Calculated properties

crystal	symmetry	system	method	remark	result	measured
ScInN2	P4/mmm	-	PBE	-	heat of formation -0.73 eV per atom	-
MoRh	P4/mmm	-	PBEsol	-	K0 298 GPa	-
Cs2Pb2Cl3Br3	P-4m2	-	PBEsol	-	heat of formation -1.46 eV per atom	-
Ru2IrNiAl4	R-3m	-	PBEsol	-	heat of formation -0.76 eV per atom	-
LaFeSi	P4/nmm	P = 10 GPa	r2SCAN	-	volume 17.7 Å3/atom	-
Au3Ag3Ga2	P-6m2	-	PET-OMat-S (machine-learned potential)	-	C11 109.6 GPa; C12 95.56 GPa; C13 81.78 GPa; C33 98.05 GPa; C44 -28.28 GPa	-
hcp Lu	-	-	vdW-DF2	-	DOS within ~0.2 eV of EF 1.782 states/eV per atom; mean carrier speed at the Fermi energy 2.837 10⁵ m/s	-
Pt2Al	P63/mmc	-	r2SCAN+rVV10	doubtful: it includes the strain energy of another functional's geometry	heat of formation -0.82 eV per atom	Pt2Al (Pmma): formation enthalpy = -264 kJ/mol, or -0.9121 eV/atom (quoted from the de Boer 1988 and Pretorius 1991 compilations)